First-principles data

PET-MAD-S 1.6 (machine-learned potential) run on monoclinic ordered AlW0.5Mo0.5 in C2/m, -2% (001) biaxial strain finished: volume = 14.7 Å³ per atom
MACE-MPA-0 (machine-learned potential) run on rutile SnO2, -1.6% (001) biaxial strain finished: volume = 12.3 Å³ per atom; vs experiment: unstrained SnO2 (P42/mnm): volume 11.92 Å³/atom (diffraction)
PET-MAD-S 1.6 (machine-learned potential) run on tetragonal vanadium selenide V2Se5 in I4/mmm, under an applied pressure of 1.5 GPa finished: volume = 32.9 Å³ per atom
revPBE run on β1-Ni3Si finished: volume = 11.0 Å³ per atom
PET-OMat-S+D3(BJ) (machine-learned potential) run on hexagonal yttrium lanthanum chloride YLaCl6 in P-6, +1% (0001) biaxial strain finished: volume = 24.9 Å³ per atom
PET-MAD-S 1.6+D3(BJ) (machine-learned potential) run on trigonal Se, -0.8% (0001) biaxial strain (remark: doubtful: it relaxed to a cell whose proportions differ from the given one's by over 8%) finished: volume = 27.2 Å³ per atom; vs experiment: unstrained Se (P3121): volume 27.26 Å³/atom (diffraction)
GGA-PBE run on TiRuIr2O8 in Cmm2, +1.6% uniaxial strain along [010] finished: volume = 11.0 Å³ per atom
EAM (force field) run on trigonal Co5PtNi4 intermetallic in P3m1 finished: volume = 11.4 Å³ per atom
MACE-MPA-0+D3(BJ) (machine-learned potential) run on tetragonal cesium rubidium iodide Cs2RbI3 in I4/mmm, uniaxially strained by +1.5% along [001] finished: volume = 54.0 Å³ per atom
EAM (force field) run on CuZr in Pm-3m, +0.8% uniaxial strain along [110] finished: volume = 16.8 Å³ per atom
AM05 run on tetragonal hafnium titanium nitride Hf5TiN6 in P4/mmm, uniaxially strained by -2% along [100] finished: volume = 11.0 Å³ per atom
GFN1-xTB (tight binding) run on monoclinic ordered Ga0.5Al0.5P in Cm, Cm atomic arrangement with 50% mixed pairs finished: volume = 21.9 Å³ per atom
SevenNet-l3i5+D3(BJ) (machine-learned potential) run on TiSiO4 in P2 finished: volume = 15.3 Å³ per atom
PBE+D3(BJ) run on hexagonal indium telluride InTe in P-6m2 finished: volume = 35.2 Å³ per atom; vs experiment: InTe (Fm-3m): volume 29.22 Å³/atom (diffraction)
SevenNet-0 (machine-learned potential) run on monoclinic Ta3W4Ag intermetallic in Pm, uniaxially strained by +1% along [010] finished: volume = 17.0 Å³ per atom
LDA run on spinel Sn3N4 finished: volume = 12.9 Å³ per atom
GGA-PBEsol run on Ag2H2OTe in Pm finished: volume = 16.8 Å³ per atom
GGA-PBEsol run on rhombohedral Mg2Ni3Ga intermetallic in R-3m, uniaxially strained by +3% along [1-100] finished: volume = 13.7 Å³ per atom
PET-OMAD-S (machine-learned potential) run on rhombohedral sodium bismuth sulfide NaBiS2 in R-3m, -0.5% (0001) biaxial strain finished: volume = 23.3 Å³ per atom
GGA-PBEsol run on tetragonal ordered Sr0.5Ca0.5TiO3 in P4mm finished: volume = 11.7 Å³ per atom
LDA run on trigonal ordered HfS0.5Se1.5 in P3m1 finished: volume = 22.6 Å³ per atom
PBE+D3(BJ) run on trigonal zirconium selenide ZrSe2 in P-3m1 finished: volume = 24.3 Å³ per atom
rigid-ion Morse (force field) run on Ti3GeO8 in P3m1, -1% biaxial strain in the (11-20) plane finished: volume = 22.4 Å³ per atom
GGA-PBE run on tetragonal FeMn2CSn in P4/mmm, uniaxially strained by -1.5% along [100] finished: volume = 11.6 Å³ per atom
GFN1-xTB (tight binding) run on SnSi6Ge7 in C2, -1% biaxial strain in the (100) plane finished: volume = 23.4 Å³ per atom
PET-OMat-S (machine-learned potential) run on hexagonal magnesium sulfide MgS in P6_3mc, +2% (0001) biaxial strain finished: volume = 23.6 Å³ per atom; vs experiment: unstrained MgS (Fm-3m): volume 17.61 Å³/atom (diffraction)
PET-OMat-S (machine-learned potential) run on monoclinic ordered PtGe0.5Si0.5 in P2_1/m, +0.5% (010) biaxial strain finished: volume = 16.2 Å³ per atom
LDA run on CuScCl2Br2 in Cm finished: volume = 23.1 Å³ per atom
PET-MAD-S 1.6 (machine-learned potential) run on tetragonal yttrium scandium indium nitride YSc2InN4 in I4/mmm, uniaxially strained by -1.5% along [110] finished: volume = 12.5 Å³ per atom
MACE-MPA-0 (machine-learned potential) run on zinc-blende GaSb in F-43m finished: volume = 29.8 Å³ per atom
GGA-PBE run on monoclinic vanadium hafnium niobium oxide VHfNbO6 in Cm finished: volume = 12.5 Å³ per atom
revPBE run on tetragonal nickel copper silicide NiCuSi4 in P4/mmm, under an applied pressure of 6 GPa finished: volume = 14.0 Å³ per atom